First-principles data

AgCl₆Fr₂Sb (Fm3̄m), neutral hydrogen at an interstitial site, cell size N_atoms = 30 / DFT (r2SCAN) (remark: doubtful: two programs disagree under PBEsol) / max. atomic spin moment ms: 0.811 Bohr magnetons
Mo3VSe8 (P-6m2), neutral Mo vacancy (site 1 of 2), 36-atom cell / hybrid DFT (HSE06) / max. atomic spin moment ms: 1.256 Bohr magnetons
Cu₂F₆La(010) (C2/m), 8.1 Å thick / DFT (r2SCAN) / max. atomic spin moment ms: 0.594 Bohr magnetons
FeO₃Sc (Pnma) / hybrid DFT (HSE06) / max. atomic spin moment ms: 4.166 Bohr magnetons; vs experiment: FeO3Sc (R3c): ordered moment = 3.71 μB (for Fe, roughly, at 5 K)
CrF₆InSc(100) (C2), 5.8 Å thick / DFT (r2SCAN) / max. atomic spin moment ms: 3.235 Bohr magnetons
Li2Cu2TeO6 (C2/m) / DFT (PBEsol) / max. atomic spin moment ms: 0.551 Bohr magnetons
AsCo₂LaN(100) (Cmcm), 5.6 Å thick / hybrid DFT (HSE06) / max. atomic spin moment ms: 2.071 Bohr magnetons
PbRb₂S₄Th (P2/m), neutral antisite lead on the thorium sublattice, cell size N_atoms = 32 / DD-r2SCANH / max. atomic spin moment ms: 0.274 Bohr magnetons
Sr2CuF8 (C2/m) / AM05+U / max. atomic spin moment ms: 0.671 Bohr magnetons
CdCl₆CrTl(112̄0) (P312), 13.0 Å thick / r2SCAN+rVV10 / max. atomic spin moment ms: 2.809 Bohr magnetons
AuCr₄GaS₈ (F4̄3m) / WC (remark: not the ground state) / max. atomic spin moment ms: 3.054 Bohr magnetons
Ag2Cr2SiS6 (C2/m) / hybrid DFT (HSE06) (remark: not the ground state) / max. atomic spin moment ms: 3.016 Bohr magnetons
Ba3SSe2 (P-3m1), N substituting for S, 1 in 4 / DFT (r2SCAN) (remark: doubtful) / max. atomic spin moment ms: 0.587 Bohr magnetons
Mg5CuNi2O8 (P4/mmm) / hybrid DFT (HSE06) (remark: doubtful) / max. atomic spin moment ms: 1.728 Bohr magnetons
BaCo₃NiO₈ (R3̄m) / DFT (PBEsol) / max. atomic spin moment ms: 0.286 Bohr magnetons
I₁₂NiSc₇ (R3̄) / DFT (PBEsol) (remark: doubtful: the moment doesn't fit the electron count, so bands are partly filled on this k-mesh) / max. atomic spin moment ms: 0.374 Bohr magnetons
Ca2CuF8 (C2/m) / DFT (r2SCAN) / max. atomic spin moment ms: 0.587 Bohr magnetons
CoC₄N₂H₄Cl₂ (Cmmm), free-standing 2D crystal, 3 layers thick / DFT (r2SCAN) / max. atomic spin moment ms: 2.611 Bohr magnetons
MnPdO4 (P21/c) / DFT (r2SCAN) / max. atomic spin moment ms: 2.519 Bohr magnetons
Ca₇CuO₁₂Pt₂ (C2) / r2SCAN+D3(BJ)-ATM / max. atomic spin moment ms: 0.626 Bohr magnetons
LiO₆Si₂Ti(001) (C2/c), 5.0 Å thick / DFT (PBEsol) / max. atomic spin moment ms: 0.133 Bohr magnetons
CdI₄V, free-standing 2D crystal / DFT (PBEsol) / max. atomic spin moment ms: 2.668 Bohr magnetons
FeMnSnTa(110) (F4̄3m), 12.9 Å thick / MS1 / max. atomic spin moment ms: 3.631 Bohr magnetons
Fe₃SiY₂(101̄0) (P6₃/mmc), 13.2 Å thick / hybrid DFT (HSE06) (remark: doubtful: the result may have an error that comes from the set-up or the analysis) / max. atomic spin moment ms: 2.942 Bohr magnetons
Rb4K8Tl4SeCl15 (Cm) / Hartree-Fock / max. atomic spin moment ms: 0.694 Bohr magnetons
F₆ReSr(001) (Fm3̄m), 13.0 Å thick / r2SCAN+rVV10 / max. atomic spin moment ms: 1.766 Bohr magnetons
Cl₆MnSnTl₂(112̄0) (R3̄), 3.7 Å thick / hybrid DFT (HSE06) (remark: not the ground state; doubtful: the result may have an error that comes from the set-up or the analysis) / max. atomic spin moment ms: 4.490 Bohr magnetons
F₆MoZn(112̄0) (R3̄), 5.2 Å thick / DFT (PBEsol) / max. atomic spin moment ms: 1.112 Bohr magnetons
NiO₅Ti₂(001) (Cmcm), 9.8 Å thick / HISS / max. atomic spin moment ms: 1.751 Bohr magnetons
Br₂Ca₃EuP₂ (Pm) / hybrid DFT (HSE06) / max. atomic spin moment ms: 6.714 Bohr magnetons
Mg₃Tb(110) (Fm3̄m), 5.1 Å thick / PBEsol+SOC / max. atomic spin moment ms: 5.597 Bohr magnetons / largest magnitude of the atomic orbital moment μL: 2.090 Bohr magnetons
BiIn₂IrO₈(010) (Cmmm), 6.9 Å thick / r2SCAN+rVV10 (remark: not the ground state) / max. atomic spin moment ms: 0.904 Bohr magnetons